First-principles data

Compound & Space group & Case & Method & Result & expt. \\
\hline
H2P2ZrO6 & P-3m1 & - & PBE+D3(BJ) & lattice constant a 5.492 Å; lattice constant c 5.369 Å; density 2.975 g/cm³; mean distance to the nearest neighbour 1.540 Å; mean spacing of the layers 5.369 Å & a = 5.418, c = 5.579 Å (diffraction) \\
LaYAl2O6 & R32 & Cd substituting for Al, 1 in 8 & r²SCAN & lattice constant a 5.381 Å; lattice constant c 13.15 Å; mean distance from the doped site to its 6 nearest neighbours 2.149 Å; change in volume per atom 4.266 % & - \\
orthorhombic Pb₂SnSe₃ (lead tin selenide) & Immm & - & r²SCAN & lattice constant a 4.331 Å; lattice constant b 6.130 Å; lattice constant c 13.00 Å; density 7.408 g/cm³; mean distance to the nearest neighbour 3.043 Å; shortest distance between two atoms 3.020 Å & - \\
trigonal Ga₈Se₅S₃ & P3m1 & - & PBE+D3(BJ) & lattice constant a 3.706 Å; lattice constant c 31.37 Å & - \\
hexagonal MoSeTe & P6₃mc & - & PBE+D3(BJ) & lattice constant a 3.386 Å; lattice constant c 13.17 Å & - \\
InPdAu3Sn3 & Pm & - & PBEsol & lattice constant a 5.436 Å; lattice constant b 4.321 Å; lattice constant c 14.67 Å; β of the conventional cell 91.85 ° & - \\
trigonal InGa₂SbAs₂ & P3m1 & - & LDA & lattice constant a 4.178 Å; lattice constant c 10.25 Å & - \\
rhombohedral Zr₂RuFeSe₂ (zirconium ruthenium iron selenide) & R3m & - & PBE & lattice constant a 4.220 Å; lattice constant c 20.80 Å; density 7.723 g/cm³; mean distance to the nearest neighbour 2.543 Å; shortest distance between two atoms 2.502 Å & - \\
cubic In₄AsP₃ & P4̄3m & substitutional Ge impurity at the P site (Ge_P), sublattice concentration 1/12 & PBE & lattice constant a 6.030 Å; mean distance from the doped site to its 4 nearest neighbours 2.628 Å; change in volume per atom 0.808 % & - \\
ScNbSi2 & Pmc21 & - & PBE & lattice constant a 3.729 Å; lattice constant b 5.186 Å; lattice constant c 6.788 Å; density 4.909 g/cm³; mean distance to the nearest neighbour 2.545 Å; shortest distance between two atoms 2.424 Å & - \\
Ta3NbC3 & R3m & N substituting for C (site 2 of 3), 1 in 12 & PBEsol & lattice constant a 3.108 Å; lattice constant c 30.40 Å; mean distance from the doped site to its 6 nearest neighbours 2.193 Å; change in volume per atom -0.364 % & - \\
Ga2AlAsSb2 & P3m1 & Ge substituting for Sb (next to 3 Al and 1 Ga), 1 in 8 & PBEsol & lattice constant a 4.203 Å; lattice constant c 10.34 Å; mean distance from the doped site to its 4 nearest neighbours 2.454 Å; change in volume per atom -1.926 % & - \\
La₂Zr₂O₇ pyrochlore & - & substitutional Ce impurity at the La site (Ce_La), sublattice concentration 1/8 & PBEsol & lattice constant a 10.73 Å; mean distance from the doped site to its 8 nearest neighbours 2.517 Å; change in volume per atom -0.293 % & - \\
trigonal TaW₃S₇Se & P3m1 & - & PBE+D3(BJ) & lattice constant a 3.204 Å; lattice constant c 24.32 Å & - \\
triclinic Al₄P₃Sb & P1 & substitutional Ga impurity at the Al site (Ga_Al) (site 1 of 4), sublattice concentration 1/16 & r²SCAN & lattice constant a 3.986 Å; lattice constant b 6.910 Å; lattice constant c 6.916 Å; mean distance from the doped site to its 4 nearest neighbours 2.433 Å; change in volume per atom -0.076 % & - \\
tetragonal ThNi₂Ge₂ (thorium nickel germanide) & I4/mmm & substitutional Sb impurity at the Ge site (Sb_Ge), ε_biaxial = +0.75%, strain plane (001) in the ordered-cell basis, doping level 1/10 & PBEsol & lattice constant a 4.165 Å; lattice constant c 9.643 Å; mean distance from the doped site to its 5 nearest neighbours 2.585 Å; change in volume per atom 1.266 % & - \\
hexagonal Sr₂Ag₂AsPb & P6̄m2 & - & PBE & lattice constant a 4.708 Å; lattice constant c 8.969 Å; density 6.491 g/cm³; mean distance to the nearest neighbour 2.952 Å; shortest distance between two atoms 2.718 Å & - \\
hexagonal intermetallic SrInSn & P6₃/mmc & - & r²SCAN & lattice constant a 4.813 Å; lattice constant c 18.94 Å & - \\
perovskite KMgF3 & Pm-3m & Al substituting for Mg, 1 in 7 & PBEsol & lattice constant a 4.009 Å; mean distance from the doped site to its 6 nearest neighbours 1.862 Å; change in volume per atom 1.869 % & - \\
trigonal W₃MoS₅Se₃ & P3m1 & - & PBE+D3(BJ) & lattice constant a 3.198 Å; lattice constant c 24.73 Å & - \\
B4N3As & P3m1 & C substituting for N (site 2 of 3), 8.33% C & PBEsol & lattice constant a 2.736 Å; lattice constant c 9.380 Å; mean distance from the doped site to its 4 nearest neighbours 1.617 Å; change in volume per atom 1.989 % & - \\
2H Cu₃Al martensite & - & - & PBE & lattice constant a 4.237 Å; lattice constant b 5.208 Å; lattice constant c 4.522 Å; density 7.242 g/cm³; mean distance to the nearest neighbour 2.596 Å; shortest distance between two atoms 2.594 Å & - \\
LiNbO3-type MnTiO₃ & - & substitutional Cr impurity at the Mn site (Cr_Mn), sublattice concentration 1/8 & PBEsol & lattice constant a 5.077 Å; lattice constant c 13.83 Å; mean distance from the doped site to its 6 nearest neighbours 1.994 Å; change in volume per atom -0.765 % & - \\
PbSi4C5 & I-4 & - & PBEsol & lattice constant a 7.132 Å; lattice constant c 4.536 Å & - \\
MgI₂ (magnesium iodide) & - & substitutional Cu impurity at the Mg site (Cu_Mg) in a sheet, sublattice concentration 1/12 & r²SCAN & lattice constant a 4.170 Å; height between the outermost atoms 3.344 Å; mean distance from the doped site to its 6 nearest neighbours 2.837 Å; change in area per atom -0.757 % & - \\
pyrite PdSe₂ & - & - & PBEsol & lattice constant a 6.151 Å & - \\
MgCd2ZnTe4 & P1 & - & PBE & lattice constant a 4.578 Å; lattice constant b 7.933 Å; lattice constant c 7.955 Å & - \\
AlGaN2 & R-3m & Ge substituting for Ga, 12.5% Ge & r²SCAN & lattice constant a 2.932 Å; lattice constant c 14.39 Å; mean distance from the doped site to its 6 nearest neighbours 2.118 Å; change in volume per atom 1.317 % & - \\
wurtzite CdO & - & - & PBEsol & lattice constant a 3.635 Å; lattice constant c 5.671 Å; density 6.573 g/cm³; mean distance to the nearest neighbour 2.189 Å; shortest distance between two atoms 2.189 Å & CdO (Fm-3m): density 8.15 g/cm³ (293 K, crystalline) \\
TiNbAlC & P-3m1 & - & PBEsol & lattice constant a 3.062 Å; lattice constant c 13.77 Å; density 5.340 g/cm³; mean distance to the nearest neighbour 2.312 Å; shortest distance between two atoms 2.099 Å & - \\
monoclinic PtPd₂NiSi₄ (platinum palladium nickel silicide) & Pm & - & PBE & lattice constant a 5.519 Å; lattice constant b 3.506 Å; lattice constant c 5.980 Å & - \\
Mn2CoNiSb2 & R3m & - & PBEsol & lattice constant a 4.073 Å; lattice constant c 20.03 Å & - \\